Simulation summary

- As3In2LaSr (P3m1, No. 156): r2SCAN calculated smallest direct band-gap energy E_g,dir 0.31 eV
- AlGaIn2O6 (P-6m2, No. 187): HSE06 calculated smallest direct band-gap energy E_g,dir 3.87 eV, calculated fundamental gap including spin–orbit effects 3.55 eV
- AgF6Li (R-3, No. 148): HSE06 calculated smallest direct band-gap energy E_g,dir 3.37 eV, calculated fundamental gap including spin–orbit effects 3.36 eV
- Cs2O24Si4Sr3Te4 (R-3, No. 148): HSE06 calculated smallest direct band-gap energy E_g,dir 4.87 eV
- zircon-type gadolinium arsenate: HSE06 calculated smallest direct band-gap energy E_g,dir 6.06 eV
- AsMg6N2Sb (Fm-3m, No. 225): HSE06 calculated smallest direct band-gap energy E_g,dir 1.92 eV
- CuLi5S3 (Imm2, No. 44): HSE06 calculated smallest direct band-gap energy E_g,dir 3.56 eV, calculated density 2.41 g/cc, decomposition energy ΔE_d (compound minus competing phases) 4 meV/atom
- β-sodium metavanadate (Pnma, No. 62): HSE06 calculated smallest direct band-gap energy E_g,dir 4.75 eV [experiment: NaVO3 (C2/c): band gap = 3.1 eV (powder, 295 K, diffuse reflectance)]
- pertechnetyl fluoride (P2_1/c, No. 14): HSE06 calculated smallest direct band-gap energy E_g,dir 3.98 eV
- Na2LiSi2B6 (P-3m1): HSE06 calculated smallest direct band-gap energy E_g,dir 2.05 eV
- Hf3GeO8 (P-1): HSE06 calculated smallest direct band-gap energy E_g,dir 5.45 eV, calculated fundamental gap including spin–orbit effects 5.35 eV
- Tl2SnTe5 (I4/mcm): HSE06 calculated smallest direct band-gap energy E_g,dir 0.31 eV
- O5SnTi2 (Cmcm, No. 63): HSE06 calculated smallest direct band-gap energy E_g,dir 2.38 eV, calculated fundamental gap including spin–orbit effects 2.38 eV, calculated density 3.28 g/cc, decomposition energy ΔE_d (compound minus competing phases) 154 meV/atom
- BIn3O6 (Pnma, No. 62): HSE06 calculated smallest direct band-gap energy E_g,dir 3.42 eV, calculated fundamental gap including spin–orbit effects 3.27 eV, calculated density 6.47 g/cc, decomposition energy ΔE_d (compound minus competing phases) 68 meV/atom
- lanthanum oxide (R-3c, No. 167): HSE06 calculated smallest direct band-gap energy E_g,dir 5.48 eV, calculated fundamental gap including spin–orbit effects 5.15 eV [experiment: La2O3 (C-form, Ia-3): optical gap = 5.6 eV (film, onset of strong absorption, UV absorption edge); La2O3 (P-3m1): band gap = 5.5 eV (optical edge)]
- beryllium phosphate (Fdd2, No. 43): HSE06 calculated smallest direct band-gap energy E_g,dir 8.39 eV, calculated density 2.79 g/cc, decomposition energy ΔE_d (compound minus competing phases) -64 meV/atom
- Fe4HfSi2Zr (P4/mmm, No. 123): r2SCAN calculated smallest direct band-gap energy E_g,dir 0.77 eV
- AsNaS2 (R-3, No. 148): HSE06 calculated smallest direct band-gap energy E_g,dir 3.35 eV, calculated fundamental gap including spin–orbit effects 3.28 eV, calculated density 2.65 g/cc, decomposition energy ΔE_d (compound minus competing phases) 15 meV/atom [experiment: AsNaS2 (P21/c): band gap = 2.23 eV; AsNaS2 (monoclinic, P21/c): density = 2.86 g/cm³ (directly measured density)]
- AuO3V (Cmcm, No. 63): HSE06 calculated smallest direct band-gap energy E_g,dir 1.90 eV, calculated fundamental gap including spin–orbit effects 1.71 eV
- Cd5ClHOS5Zn (Cm, No. 8): HSE06+D3 calculated smallest direct band-gap energy E_g,dir 2.12 eV, calculated fundamental gap including spin–orbit effects 2.11 eV, calculated density 4.64 g/cc, decomposition energy ΔE_d (compound minus competing phases) 59 meV/atom
- AlGeTe (P63mc): HSE06 calculated smallest direct band-gap energy E_g,dir 1.10 eV, calculated fundamental gap including spin–orbit effects 1.04 eV
- In2SiTe (I-42d, No. 122): HSE06+D3 calculated smallest direct band-gap energy E_g,dir 1.27 eV, calculated fundamental gap including spin–orbit effects 1.11 eV, calculated density 5.24 g/cc, decomposition energy ΔE_d (compound minus competing phases) 121 meV/atom
- S2Sc2Te (Immm, No. 71): HSE06 calculated smallest direct band-gap energy E_g,dir 2.13 eV, calculated fundamental gap including spin–orbit effects 1.51 eV
- BeCuRbTe2 (I-4m2, No. 119): HSE06 calculated smallest direct band-gap energy E_g,dir 2.30 eV, calculated fundamental gap including spin–orbit effects 2.01 eV
- monoclinic gallium(III) sulfide: HSE06 calculated smallest direct band-gap energy E_g,dir 3.08 eV, calculated fundamental gap including spin–orbit effects 3.08 eV [experiment: band gap = 3.2 eV]
- BiMgO6Sb (P312, No. 149): HSE06 calculated smallest direct band-gap energy E_g,dir 3.00 eV, calculated density 6.79 g/cc
- SrLa2AlO4N (I4/mcm): HSE06 calculated smallest direct band-gap energy E_g,dir 2.56 eV, calculated fundamental gap including spin–orbit effects 2.49 eV, calculated density 5.88 g/cc, decomposition energy ΔE_d (compound minus competing phases) 155 meV/atom
- Ag2BaSe4Si (Ama2, No. 40): HSE06 calculated smallest direct band-gap energy E_g,dir 2.59 eV
- Mg2Nb3O14Tl3 (R-3m, No. 166): HSE06 calculated smallest direct band-gap energy E_g,dir 2.21 eV, calculated fundamental gap including spin–orbit effects 1.94 eV
- CaS5Si2 (C2/m, No. 12): HSE06 calculated smallest direct band-gap energy E_g,dir 2.68 eV
- rutile-type ZrO2 (P42/mnm): HSE06 calculated smallest direct band-gap energy E_g,dir 5.24 eV [experiment: ZrO2 (monoclinic, P21/c): smallest direct gap = 5.3 eV (electron energy loss spectroscopy)]
- AgAl2F7 (P-1, No. 2): HSE06 calculated smallest direct band-gap energy E_g,dir 4.83 eV